Calculated properties

Calculations on Ra2CmO4 (Pbam) with r²SCAN yield a theoretical band gap Eg of 0.5 eV.
Calculations on ordered Ta2.5Nb0.5W2 (P4/mmm) with r²SCAN yield a theoretical band gap Eg of 0.0 eV.
Calculations on PbHg2O4 (C2/m) with r²SCAN yield a theoretical band gap Eg of 0.3 eV.
With r²SCAN, we obtain for Ta2Nb5Ru (Pbam) a theoretical band gap Eg of 0.0 eV.
With r²SCAN, we obtain for RbCuZrS3 (Cmcm) a theoretical band gap Eg of 0.8 eV. Experiment gives RbCuZrS3 (Cmcm) a band gap of 1.44 eV (diffuse reflectance).
With HSE, we obtain for Lu2MgS4 (Fd-3m) a theoretical band gap Eg of 2.9 eV.
Calculations on Pd2RhS2 (Ibam) with HSE yield a theoretical band gap Eg of 0.0 eV.
Calculations on Y6Cu5Zn (Cmmm) with r²SCAN yield a theoretical band gap Eg of 0.0 eV.
With HSE, we obtain for Ba7P3N (Cmcm) a theoretical band gap Eg of 0.0 eV.
Calculations on Sc7GeS5 (Cmcm) with HSE yield a theoretical band gap Eg of 0.0 eV.
Calculations on SrHfO3 (strontium hafnate) (Cmcm) with GW (G₀W₀@r2SCAN) yield a theoretical band gap Eg of 6.3 eV. As measured, SrHfO3 (cubic perovskite, Pm-3m) has a band gap of 6.1 eV.
Calculations on Rb2PdF6 (P6_3mc) with HSE yield a theoretical band gap Eg of 4.7 eV.
Calculations on NH4Fe(SO4)2·2H2O (P1) with HSE yield a theoretical band gap Eg of 3.4 eV.
Calculations on C8F8 (I4_1/a) with r2SCAN+rVV10 yield a theoretical band gap Eg of 4.7 eV. Measurements on C8F8 (fluorographene) find an optical gap of 3.1 eV (fluorinated graphene paper, approximate, optical transmission).
With HSE, we obtain for sodium sulphate-III a theoretical band gap Eg of 7.1 eV.
Calculations on V3O7(OH) (P2_1/m) with HSE yield a theoretical band gap Eg of 3.4 eV.
Calculations on Fe3Se4 (triiron tetraselenide) (I4_1) with HSE yield a theoretical band gap Eg of 1.1 eV. In the lab, Fe3Se4 (C2/m) shows a band gap of 0 eV (metallic, no gap).
With r²SCAN, we obtain for LiTiCoGe (F-43m) a theoretical band gap Eg of 1.4 eV.
With HSE, we obtain for Ti3NTe (Cmcm) a theoretical band gap Eg of 0.0 eV.
With HSE, we obtain for C10H6Cl4CuF2N2 (P-1) a theoretical band gap Eg of 3.4 eV.
Calculations on Pd5GeSi (P4/mmm) with HSE yield a theoretical band gap Eg of 0.0 eV.
Calculations on C16H16Au2Cl4CuN10 (C2/m) with r2SCAN+rVV10 yield a theoretical band gap Eg of 1.9 eV.
Calculations on 1T-platinum disulfide with HSE yield a theoretical band gap Eg of 1.2 eV. In experiments on PtS2 (P-3m1), the band gap is 0.95 eV (layer-type structure).
With r²SCAN, we obtain for Ti9Ta4Al11 (Cmmm) a theoretical band gap Eg of 0.0 eV.